Simulation summary

Measurements on MgSiN2 (Pna21) find a = 5.272, b = 6.473, c = 4.986 Å (300 K, time-of-flight neutron powder diffraction, on the paper's own axes) and a density of 3.12 g/cm³ (X-ray density, X-ray powder diffraction). According to HSE06, orthorhombic magnesium silicon nitride has a lattice constant a of 5.263 Å, a lattice parameter b of 6.443 Å, a length of lattice vector c of 4.978 Å, a calculated density of 3.163 g/cm^3, an average nearest-neighbour interatomic distance of 1.819 Å and a shortest N–neighbor distance in the first coordination shell of 1.729 Å.
At the HSE06 level, orthorhombic Ti3MoCo2Si3 (space group Amm2) shows an electronic DOS in a window of about ±0.2 eV centered on the Fermi energy of 0.366 states/eV per atom.
As measured, Mg2V2O7 (P21/c) has a volume of 11.74 Å³/atom (diffraction). At the LDA level, α-magnesium pyrovanadate shows a V/N of 11 Å³/atom.
At the LDA level, LiInO2 (space group R-3m) shows a formation energy of -1.9 eV per atom.
According to PBEsol, monoclinic BaSr2ZnTe4 (space group P2/m) has a calculated density of 5.254 g/cm^3, an average nearest-neighbour interatomic distance of 3.113 Å, a lattice constant a of 8.132 Å, a lattice parameter b of 4.487 Å, a length of lattice vector c of 8.215 Å and a lattice angle β of the conventional cell of 110.5 °.
According to HSE06, cubic Ca2AlNbO6 (space group Fm-3m) has a Poisson's ratio (Voigt–Reuss–Hill average) of 0.254, a polycrystalline longitudinal elastic wave velocity vl of 8.863 km/s, a vt (polycrystal) of 5.093 km/s and a Debye temperature from elastic constants of 752.3 K.
According to MS1, orthorhombic SrCu2O3 (space group Pmmn) (-2% [001] uniaxial strain) has an electronic DOS in a window of about ±0.4 eV centered on the Fermi energy of 0.294 states/eV per atom.
At the r2SCAN level, Co3Al2 (space group R-3m) (-0.8% uniaxial strain along [0001]) shows a V/N of 13 Å³/atom.
At the PBEsol level, alpha-NiMoO4 (space group C2/m) (+2.4% biaxial strain in the (100) plane, other dimensions held) shows a net magnetization of 0.3 μB/atom.
At the HSE06 level, orthorhombic In4NAs3 (space group Pmm2) (+1.5% biaxial strain parallel to (001)) shows a calculated Eg of 0.0 eV.
According to LDA, trigonal Ta2NbS6 (space group P-31m) has an electronic DOS in a window of about ±0.2 eV centered on the Fermi energy of 0.528 states/eV per atom.
According to r2SCAN+SOC, trigonal Fe2O (space group P-3m1) has a net magnetization of 2.3 μB/atom.
According to SevenNet-l3i5 (machine-learned potential), rhombohedral Mg4ZnSeTe4 (space group R3m) (remark: without LO-TO splitting) has a highest Γ-point phonon frequency of 275 cm⁻¹.
At the PBEsol+SOC level, WFe3 (space group P4/mmm) shows a net magnetization of 1.5 μB/atom.
According to r2SCAN, tetragonal WVO4 (space group I41md) (-1.5% [100] uniaxial strain) has an electronic DOS in a window of about ±0.4 eV centered on the Fermi energy of 0.352 states/eV per atom, an E(ε) − E(0) of 3.210 meV atom⁻¹ and a uniaxial stress (tension positive) of -6.368 GPa.
Experiment gives unstrained Pb0.8Sn0.2S (alloy, Pnma) a band gap of 1.22 eV (295 K, diffuse reflectance). At the GW (G₀W₀@r2SCAN) level, rhombohedral Pb4SnS5 (space group R-3m) (shear strain of +4.5% between the [11-20] and [1-100] directions) (remark: doubtful: the gap is so narrow that the bands may be crossed or inverted) shows a calculated Eg of 0.1 eV.